First-principles data

compound, symmetry, case, functional, result, experiment
WSi2, Fm-3m, -, LDA (VWN), N(E) within ~0.2 eV of E_F 0.758 states/eV per atom, -
HfWS5, I4mm, -, LDA, N(E) within ~0.2 eV of E_F 0.496 states/eV per atom, -
Ni3Cu3Sn2, "Pm, no. 6", "biaxial ε_∥ = +1.5%, (001) plane", PBE, N(E) within ~0.2 eV of E_F 0.537 states/eV per atom; ΔE vs. the undeformed cell 3.608 meV atom⁻¹; direction-averaged in-plane stress σ_ip (positive for tension) 2.838 GPa, -
NbBSi2, "R3m, no. 160", "biaxial ε_∥ = -1.5%, (0001) plane", PBEsol, N(E) within ~0.2 eV of E_F 0.387 states/eV per atom; average band velocity magnitude at E_F 5.502 10⁵ m/s; ΔE vs. the undeformed cell 5.974 meV atom⁻¹; direction-averaged in-plane stress σ_ip (positive for tension) -4.548 GPa, -
NiPt, "R-3m, no. 166", fixed NiCu cell, LDA, N(E) within ~0.2 eV of E_F 1.499 states/eV per atom; average band velocity magnitude at E_F 3.568 10⁵ m/s; electron spin polarization in an energy window around E_F -24.17 %; largest local magnetic moment (spin contribution) 0.338 μ_B, "unstrained Ni0.5Pt0.5 (alloy, Fm-3m): ordered moment 0.28 μB (for Ni, magnetic diffuse neutron scattering)"
Ru2NiCu, "R3m, no. 160", fixed Co2NiCu cell, WC, N(E) within ~0.2 eV of E_F 0.957 states/eV per atom; average band velocity magnitude at E_F 3.722 10⁵ m/s, -
Cd2STe, "R-3m, no. 166", -, PBEsol, N(E) within ~0.2 eV of E_F 0.252 states/eV per atom; average band velocity magnitude at E_F 5.383 10⁵ m/s, -
Hf2CoNi3Si4, "C222, no. 21", -, r2SCAN+rVV10, N(E) within ~0.2 eV of E_F 0.411 states/eV per atom; electron spin polarization in an energy window around E_F -0.91 %; largest local magnetic moment (spin contribution) 1.003 μ_B, -